Computed values

| Compound | Symmetry | Theory | Volume [Å³/atom] | measured |
|---|---|---|---|---|
| K2NiF5 | P4/mmm | r2SCAN+U | 16.1 | - |
| C6H10N2O2 | P-1 | r2SCAN+rVV10 | 7.9 | volume 8.37 Å³/atom (diffraction) |
| Y3Si5ON9 | Pbcm, No. 57 | r²SCAN | 11.9 | volume 11.82 Å³/atom (150 K, diffraction) |
| Cr3MnRh12 | P4/mmm, No. 123 | r²SCAN | 13.6 | - |
| Sr3In2O5Br2 | I4/mmm, No. 139 | r2SCAN+rVV10 | 18.1 | - |
| ScZrCuZn | F-43m, No. 216 | r²SCAN | 17.8 | - |
| Sr2Pt3InSi4 | P-4m2, No. 115 | r²SCAN | 19.2 | - |
| Gd4SiCl6 | Pbam, No. 55 | r2SCAN+rVV10 | 30.9 | - |
| InPuOS2 | P4/nmm, No. 129 | r²SCAN | 19.4 | - |
| YScNi2 | Amm2, No. 38 | r²SCAN | 18.2 | - |
| LiRh(IO3)4 | P-1 | r2SCAN+rVV10 | 13.9 | - |
| PbBi2NiO6 | R3, No. 146 | r2SCAN+U | 13.9 | - |
| MgTiCo2 | P4/mmm, No. 123 | r²SCAN | 13.2 | - |
| SnTaTe2 | P63/mmc, No. 194 | r2SCAN+rVV10 | 28.0 | - |
| SrZn2Sn2 | P4/nmm | r²SCAN | 24.4 | - |
| PuAm6O12 | R-3, No. 148 | r2SCAN+U | 15.0 | - |